According to WC, a two-dimensional structure of MoS2 (uniaxially strained in-plane by +0.5%, normal to a shortest lattice vector) has a calculated E_g of 1.6 eV.
At the GGA-PBEsol level, Na3PS2Se2 (Cc, no. 9) (P1 site ordering) shows an atomic volume of 22 Å^3/atom.
According to GFN1-xTB (tight binding), ordered InP0.6As0.4 (R3m, no. 160) (-2.4% equibiaxial strain in (0001)) has an atomic volume of 26 Å^3/atom.
In the lab, unstrained RhCuO2 (R-3m) shows a = 3.08, c = 17.09 Å. At the GGA-PBE level, delafossite RhCuO2 (+3.6% equibiaxial strain in (0001)) shows a length of lattice vector a of 3.235 Å, a cell parameter along the c axis of 16.70 Å, a theoretical density of 6.532 g cm⁻³, an average nearest-neighbor distance ⟨d_NN⟩ of 1.905 Å, a shortest O–neighbor distance in the first coordination shell of 1.843 Å and a maximum distance from O to its first-shell neighbors of 2.091 Å.
At the WC level, ZnNiB (Pmn21) shows an electronic density of states near the Fermi level (within about 0.2 eV) of 0.345 states/eV per atom.
As measured, ZnGeAs2 (I-42d) has a band gap of 1.15 eV. According to HSE03, chalcopyrite ZnGeAs2 (I-42d) has a calculated E_g of 0.9 eV.
At the GGA-PBE level, Al2PN (P-4m2, no. 115) shows a G_VRH of 62.71 GPa, an E_Hill of 159.9 GPa, a second-order elastic constant C11 of 201.6 GPa, a second-order elastic constant C12 of 63.35 GPa, a second-order elastic constant C13 of 94.39 GPa and a second-order elastic constant C33 of 157.2 GPa.
According to GGA-PBE, NiPd (C2/m, no. 12) has a net spin moment of 0.5 μB/atom.
According to PET-OMAD-S (machine-learned potential), Hg4SnSeTe4 (R3m, no. 160) (remark: without LO-TO splitting) has a highest optical phonon frequency at Γ of 140 cm-1.
At the GGA-PBEsol level, Sn2AlInO6 (R3, no. 146) shows an electron band mass of 1.32 mₑ.
According to GGA-PBEsol, InGa3N2As2 (Pm) (+1.5% biaxial strain in the (001) plane) has a maximum distance from Ga to its first-shell neighbors of 2.072 Å and a perpendicular strain ε_⊥ along the (001) normal of -1.224 %.
Experimentally, Fe2Sc (P63/mmc) has a net moment of 0.967 μB/atom (at 4.2 K, by magnetometry). According to DFT-LDA, C14 Fe2Sc has a net spin moment of 0.9 μB/atom.